Simulation summary

Within DFT (PBEsol), MgBePb2P4 in I-4 (remark: without LO-TO splitting) is found to have a highest zone-center phonon frequency of 558 cm-1.

Within hybrid DFT (HSE06), YTaGe in P4/nmm, tetragonal is found to have a density of states within about 0.2 eV of the Fermi level of 0.807 states/eV per atom.

LaZnSi in P-6m2 (+3% biaxial strain in the (0001) plane) was studied in DFT (LDA), where its volume equals 22.1 Å³/atom.

KAlSbH in R3m, rhombohedral (+2% biaxial strain in the (0001) plane) was studied in PBEsol+D4, where its volume equals 25.7 Å³/atom.

Within DFT (PBEsol), Mg₂ZnAl₆ in C2/m, monoclinic is found to have a lowest optical phonon at the zone centre (negative if imaginary) of 62.76 cm⁻¹.

Within DFT (PBEsol), Pb₄CdSTe₄ in R3̄m, rhombohedral (at 8 GPa) (remark: without LO-TO splitting) is found to have a highest zone-center phonon frequency of 217 cm-1.

YAu₂In₂ in I4/mmm, tetragonal was studied in AM05, where its density of states within about 0.2 eV of the Fermi level equals 0.472 states/eV per atom.

Measurements on InPO4 (Cmcm) find a volume of 11.75 Å³/atom (diffraction). Within DFT (r2SCAN), InPO₄ in I4₁/amd, tetragonal is found to have a volume of 11.1 Å³/atom.

Within hybrid DFT (HSE06), TaRu₂In in Fm3̄m, cubic is found to have a lowest optical phonon at the zone centre (negative if imaginary) of 146.4 cm⁻¹.

LaYTl₂S₄ in P2/m, monoclinic (+1.6% biaxial strain in the (001) plane) was studied in MS1, where its calculated smallest direct gap equals 2.410 eV.

As measured, AgInTe2 (chalcopyrite, I-42d) has a bulk modulus of 29.6 GPa. Within DFT (PBEsol), AgInTe₂ in R3m, rhombohedral is found to have a bulk modulus of 43 GPa.

Within optB86b-vdW, Al₅P₂Sb₃ in I4̄m2, tetragonal is found to have a mean electron effective mass of 0.20 m_e.

MgTaIrZn in F-43m was studied in hybrid DFT (HSE06), where its calculated band gap equals 0.32 eV.

Within PBEsol+DMFT, AlNb₄ in I4/m, tetragonal is found to have a calculated band gap of 0.00 eV.

Within MS1, VCuAl in I4mm, tetragonal (on the lattice of TaCuAl) is found to have a calculated band gap of 0.00 eV.

Within DFT (PBEsol), Pt₂PdZn₄ in I4/mmm, tetragonal is found to have a lowest optical phonon at the zone centre (negative if imaginary) of 30.87 cm⁻¹.